Computed values

Within DFT (PBEsol), spinel trinickel tetrasulfide is found to have a cell volume per atom of 14.4 Å³ per atom. Experiment gives it a volume of 16.05 Å³/atom (diffraction). RaBa₂Cl₆ in No. 164 was studied in r²SCAN0, where its net spin moment equals 0.00 μ_B/atom. Within r2SCAN meta-GGA, TiNiH in No. 51 is found to have a cell volume per atom of 9.5 Å³ per atom. Within r²SCAN+rVV10, Ba₂AgO₂Cl in No. 187 is found to have a cell volume per atom of 25.6 Å³ per atom. MgCr₃O₆ in No. 146 was studied in r²SCAN+rVV10, where its net spin moment equals 0.00 μ_B/atom. Within r²SCAN+rVV10, Tl₄Nb₂S₁₁ in No. 5 is found to have a net spin moment of 0.00 μ_B/atom. Within r²SCAN+U+rVV10, calcite-type cobalt carbonate is found to have a maximum altermagnetic spin splitting of 0.34 eV, a mean altermagnetic band splitting of 0.052 eV and an energy of the lowest non-altermagnetic order relative to the lowest altermagnetic order of 2.7 meV per magnetic atom. Within HSE06 hybrid DFT, Ba2CoTaSe6 in P-3m1 is found to have a calculated bandgap energy of 0.79 eV. Within r2SCAN meta-GGA, Th3P4 in I-43d is found to have a ΔHf of -1.63 eV per atom. Experimentally, it has a formation enthalpy of -273 kcal/mol (single crystal, 298 K). K₂CrS₂ in No. 72 was studied in DFT (PBE), where its calculated bandgap energy equals 0.37 eV. Within r²SCAN+rVV10, CdIn₂S₄ (cadmium indium sulfide) in No. 82 (remark: the crystal is unstable) is found to have an energy release (−ΔE) on reactive uptake of O₂ of 4.02 eV per molecule. Within DFT (PBE), LaGaN₂ in No. 14 is found to have a net spin moment of 0.00 μ_B/atom.